Computed values

- IrCo₂Si₆ (Immm): PET-OMat-S (machine-learned potential) atomic volume 13.8 A^3/atom
- Au₂BiScO₄ (P3̄m1), +1.5% biaxial strain in the (0001) plane: r2SCAN (remark: doubtful) unit cell dimension c 12.32 angstrom
- LaBa₂NbO₆ (P4/mmm): r2SCAN crystallographic density Dx 5.988 g/cm^3, average nearest-neighbor distance ⟨dNN⟩ 2.277 angstrom, lattice constant a 4.372 angstrom, unit cell dimension c 8.742 angstrom, average Ba-site bond length (12 nearest neighbors) 3.096 angstrom
- β-Si3N4 (P63/m), -0.5% biaxial strain in the (10-10) plane: GFN1-xTB (tight binding) average electron effective mass 1.25 m_e [measured: Si3N4 (amorphous): electron mass 0.5 m_e (film, approximate value)]
- Ge (germanium) (Ia3̄): PBEsol DOS within ~0.2 eV of EF 0.195 states/eV per atom
- Pb₄HgSnS₆ (P3̄m1): PBE theoretical VBM–CBM gap 0.39 eV
- SnPbS2 (P4mm): rev-vdW-DF2 formation energy from the elements -0.49 eV/atom
- GeP (germanium phosphide), 2D sheet, +0.75% biaxial strain in its plane: HSE06 electron affinity 3.64 eV
- RbMnFeF6 (C2/c): r2SCAN largest on-site spin moment 4.570 Bohr magnetons
- CdZnSSe (P3m1), -3% biaxial strain in the (0001) plane: PBEsol theoretical lowest direct band-gap energy E_dir 0.202 eV [measured: Cd0.5Zn0.5S0.5Se0.5 (wurtzite, P63mc): band gap 2.43 eV (film, 300 K, optical transmission)]
- 36R-zinc sulphide: PBEsol0 theoretical lowest direct band-gap energy E_dir 3.874 eV [measured: ZnS (zinc blende, F-43m): band gap 3.7 eV]
- CaMg₂Bi₂ (P3̄m1): PET-OMat-S (machine-learned potential) elastic tensor component C44 20.80 GPa, Voigt-Reuss-Hill Poisson ratio ν_VRH 0.254, polycrystalline longitudinal elastic wave velocity vl 3.357 km s⁻¹, transverse sound velocity vt of the polycrystalline aggregate 1.927 km s⁻¹, elastic-constant Debye temperature TD 203.2 K